## MgHg2Se2Te [Cmc21]
PET-OMat-S (machine-learned potential) results
G_Hill: 11.78 GPa
Hill-averaged Young's modulus: 32.13 GPa
ν_VRH: 0.364
longitudinal wave speed c_L in a polycrystal: 2.961 km/s
transverse sound velocity v_t of the polycrystalline aggregate: 1.370 km/s
Debye temperature from elastic constants: 145.7 K

## orthorhombic SrCO3 [Ama2]
DFT (PBEsol) results
G_Hill: 18.27 GPa
Hill-averaged Young's modulus: 48.36 GPa
ν_VRH: 0.324
longitudinal wave speed c_L in a polycrystal: 4.478 km/s
transverse sound velocity v_t of the polycrystalline aggregate: 2.286 km/s
experiment: SrCO3 (Pnma): longitudinal speed of sound = 5.3 km/s (isotropic average from Brillouin elastic constants), transverse speed of sound = 2.8 km/s (isotropic average from Brillouin elastic constants); SrCO3 (strontianite (aragonite type), Pnma): shear modulus = 32 GPa (single crystal, 298 K, aggregate from single-crystal stiffnesses, Brillouin spectroscopy)

## triclinic ZnFeP2O7 [P1]
DFT (PBEsol) results
G_Hill: 40.69 GPa
Hill-averaged Young's modulus: 104.5 GPa
highest phonon frequency at q = 0 for the cell used in the calculation: 1094 cm^-1
largest local spin magnetic moment μ_spin: 3.353 μ_B
ν_VRH: 0.284
longitudinal wave speed c_L in a polycrystal: 5.829 km/s

## PbSn2S3 [P-3m1]
r2SCAN meta-GGA results
G_Hill: 33.02 GPa
Hill-averaged Young's modulus: 83.15 GPa
elastic modulus C11: 98.90 GPa
elastic modulus C12: 29.86 GPa
elastic modulus C13: 43.50 GPa
elastic modulus C33: 85.92 GPa

## trigonal BaBeAsH [P3m1]
MACE-MPA-0 (machine-learned potential) results
G_Hill: 39.48 GPa
Hill-averaged Young's modulus: 96.34 GPa
elastic modulus C11: 119.5 GPa
elastic modulus C12: 33.68 GPa
elastic modulus C13: 32.15 GPa
elastic modulus C33: 87.16 GPa

## SrCaSe4 [P2/c]
SevenNet-0 (machine-learned potential) results
G_Hill: 7.78 GPa
Hill-averaged Young's modulus: 21.66 GPa
ν_VRH: 0.392
longitudinal wave speed c_L in a polycrystal: 3.223 km/s
transverse sound velocity v_t of the polycrystalline aggregate: 1.357 km/s
Debye temperature from elastic constants: 148.6 K

## rhombohedral Mg2IrAl3 [R-3m]
SevenNet-l3i5 (machine-learned potential) results
G_Hill: 36.91 GPa
Hill-averaged Young's modulus: 98.75 GPa
elastic modulus C11: 131.6 GPa
elastic modulus C12: 70.14 GPa
elastic modulus C13: 83.37 GPa
elastic modulus C33: 201.7 GPa

## orthorhombic Ta5Al [Cmmm]
SevenNet-l3i5 (machine-learned potential) results
remark: doubtful: it relaxed to a cell whose proportions differ from the given one's by over 8%
G_Hill: 26.72 GPa
Hill-averaged Young's modulus: 76.57 GPa
ν_VRH: 0.433
longitudinal wave speed c_L in a polycrystal: 3.947 km/s
transverse sound velocity v_t of the polycrystalline aggregate: 1.361 km/s
Debye temperature from elastic constants: 176.2 K